First-principles data

Formula, Space group, System, experimental value, Functional, Calculated bandgap [eV]
monoclinic Cu2ThK2S4, C2/m, +0.5% biaxial strain in the (100) plane, "unstrained Cu2ThK2S4 (C2/m): optical gap 2.17 eV (at an unstated temperature, by optical spectroscopy)", TM, 1.13
tetragonal PbPt4Ti4Si3, I-42m, on the lattice of Ti4Pt4GeSi3, -, r²SCAN50, 3.47
tetragonal In4N2PAs, I-42m, -, -, MGGAC, 0.00
monoclinic K2SiF2Cl4, C2/m, -, -, DFT-HSE06, 5.93
CsCl-type InRh, Pm-3m, -, -, PBEsol+SOC, 0.00
rhombohedral zirconium ditelluride, R-3m, -, -, SCAN+rVV10, 0.00
rhombohedral Pb3Mg2S5, R-3m, +2% uniaxial strain along [1-100], -, r²SCAN+rVV10, 0.50
Al5As3Sb2, Imm2, +1% biaxial strain in the (001) plane, -, r²SCAN0, 2.27
trigonal RhZnTlI6, P312, on the lattice of TlCdRhI6, -, revPBE0, 2.88
cubic Si3Ge, Fm-3m, -, -, DFT-r2SCAN, 0.00
tetragonal Ir2NbHfCa, I-4m2, -, -, DFT-HSE06, 0.00
monoclinic Mg2Ge2P3Bi, C2, -, -, DFT-HSE06, 1.41
monoclinic InPt2F8, C2/m, -, -, HISS, 0.00
monoclinic In4BAs2PSb2, Cm, -, -, HSEsol, 0.49
rhombohedral HgNa2Cs2Sb2, R-3m, on the lattice of Cs2Na2HgAs2, -, DFT-PBEsol, 0.94
rhombohedral SiSTe, R-3m, +1.5% biaxial strain in the (0001) plane, -, HSE06+D3(BJ), 0.00